Within r2SCAN meta-GGA, CaNb4O11 in P6322 is found to have a volume of 12.9 Å³ per atom. hafnium zirconium nitride (Hf₅Zr₂N₂) in C2/m, no. 12 was studied in DFT (PBEsol), where its volume equals 17.7 Å³ per atom. Within r2SCAN meta-GGA, CsB₃O₅ in P2₁2₁2₁, no. 19 is found to have a volume of 14.1 Å³ per atom. When CsB3O5 (P212121) is measured, the volume is 13.49 Å³/atom (diffraction). Within r2SCAN meta-GGA, NaSr2IrO6 in P21/c is found to have a volume of 13.4 Å³ per atom.